First-principles data

VCrN₂ (space group P6̄m2) by r2SCAN meta-GGA → largest site-resolved magnetic moment 1.60 Bohr magnetons, magnetization 0.00 T, magnitude of the spin polarization at the Fermi level 0.00 %, energy gain of the FM state over the most stable alternative spin configuration -99 meV per magnetic atom
CoTiSb (space group P6̄2m) by r2SCAN meta-GGA → largest site-resolved magnetic moment 1.08 Bohr magnetons, magnetization 0.00 T, magnitude of the spin polarization at the Fermi level 0.00 %, energy gain of the FM state over the most stable alternative spin configuration -12 meV per magnetic atom
Pd₈Fe₃ (space group C2/m) by r2SCAN meta-GGA → largest site-resolved magnetic moment 3.53 Bohr magnetons, magnetization 0.90 T, magnitude of the spin polarization at the Fermi level 50 %, energy gain of the FM state over the most stable alternative spin configuration 39 meV per magnetic atom
RbSr₄GdAg₆As₆O₂₄ (space group P1̄) by r2SCAN meta-GGA (remark: the magnetic order is undecided) → largest site-resolved magnetic moment 6.85 Bohr magnetons, magnetization 0.13 T, energy gain of the FM state over the most stable alternative spin configuration 0.0 meV per magnetic atom
VTi₂C₃ (space group P6₃/mmc) by r2SCAN meta-GGA → largest site-resolved magnetic moment 0.41 Bohr magnetons, magnetization 0.12 T, magnitude of the spin polarization at the Fermi level 8 %, energy gain of the FM state over the most stable alternative spin configuration 11 meV per magnetic atom
VNiCuO₄ (space group P4₁22) by r2SCAN+U (remark: the magnetic order is undecided) → largest site-resolved magnetic moment 1.68 Bohr magnetons, energy gain of the FM state over the most stable alternative spin configuration 1 meV per magnetic atom
pyrochlore V₂Lu₂O₇ by r2SCAN+U → largest site-resolved magnetic moment 0.84 Bohr magnetons, magnetization 0.19 T, energy gain of the FM state over the most stable alternative spin configuration 6 meV per magnetic atom; vs experimental value: ordered moment = 0.95 μB (powder, for V, 5 K, SQUID saturation moment per V), net moment = 0.176 μB/atom (at 5 K, by magnetisation measurements, on a polycrystal)
CoNi₇La₁₆O₃₂ (space group P2/m) by r2SCAN+U → largest site-resolved magnetic moment 2.47 Bohr magnetons, magnetization 0.02 T, energy gain of the FM state over the most stable alternative spin configuration -115 meV per magnetic atom